Computed values

## Ta2NbSi6 (C222), +0.8% biaxial strain in the (100) plane
PBE results
calculated band-gap energy: 0.00 eV

## MgSnO2 (P4mm, #99)
PBE+D3(BJ) results
volume: 17.2 Å³/atom

## V2C (Fd-3m, #227), in the Ti2C lattice
PBEsol results
mean nearest-neighbour distance: 2.064 Å
mean distance d_avg of the 3 nearest atoms from the V site: 2.064 Å

## LaFe3Si2 (P6/mmm, #191), treated as non-magnetic
r2SCAN results
remark: doubtful
density of states within about 0.4 eV of the Fermi energy: 1.380 states/eV per atom

## body-centered cubic Mo
r2SCAN+rVV10 results
bulk modulus B: 280 GPa
experiment: bulk modulus = 272 GPa (body-centred cubic, XRD in diamond-anvil cell)

## 1T-PtSe2 (P-3m1, #164)
PBE+D3(BJ) results
lowest optical phonon frequency at Γ (imaginary shown as negative): 160.3 cm⁻¹

## ZnV2O6 (C2, #5)
PBEsol results
a: 9.773 Å
unit cell dimension b: 3.598 Å
unit-cell parameter c: 6.737 Å
theoretical density: 3.723 g/cm3
mean nearest-neighbour distance: 1.737 Å
β (conventional cell): 97.61 deg
experiment: density = 4350 kg/m³

## Mg2Sn (Fm-3m), on the lattice of Mg2Ge
PBE results
modulus of rigidity (Hill average): 33.88 GPa
VRH-averaged elastic modulus E: 89.42 GPa
elastic stiffness constant C11: 120.0 GPa
elastic stiffness constant C12: 63.92 GPa
elastic stiffness constant C44: 38.44 GPa
Hill-averaged Poisson ratio: 0.320

## ordered MoSe1.25Te0.75 (Pm, #6)
SevenNet-0+D3(BJ) (machine-learned potential) results
lowest optical phonon frequency at Γ (imaginary shown as negative): 16.95 cm⁻¹

## TiSiO4 (Pnc2, #30), (001)-plane biaxial strain: -3%
r2SCAN results
harmonic mean of the directional hole effective masses: 1.545 mₑ

## Y2CdSe4 (Fd-3m), at 1.5 GPa
PET-OMat-S (machine-learned potential) results
volume: 28.6 Å³/atom

## tetragonal BaO2 (I4/mmm)
SCAN results
calculated band-gap energy: 2.78 eV

## CoNi2Cu (P2/m, #10)
LAK results
magnetic moment: 0.82 μ_B/atom

## Ga2AlNP2 (P3m1, #156)
MACE-MPA-0 (machine-learned potential) results
remark: without LO-TO splitting
top zone-centre optical mode: 519 cm⁻¹

## ordered Sn0.25Si0.25Ge0.5 (R3m, #160)
PET-OMat-S (machine-learned potential) results
volume: 25.8 Å³/atom

## Sr3MnPtO6 (R-3c)
PBE+U results
largest local spin magnetic moment μ_spin: 4.580 μB